First-principles data

* WC-type molybdenum mononitride: r2SCAN V/N 10.1 Å3/atom; vs experiment: MoN (P63mc): volume 10.01 Å³/atom (diffraction)
* orthorhombic Ca2BeO3 (Cmcm, No. 63): HSE06 calculated band gap Eg 5.15 eV
* berlinite (aluminum orthophosphate) (P3_221, No. 154): r2SCAN+rVV10 net magnetic moment μ 0.00 Bohr magnetons per atom
* cubic Lu3Sc2Al3O12 (Ia-3d, No. 230): G₀W₀@r2SCAN (with r2SCAN's spin-orbit coupling added) calculated smallest direct gap from G0W0 with spin-orbit coupling 7.24 eV, calculated minimum direct gap minus fundamental gap from G0W0 with spin-orbit coupling 0.13 eV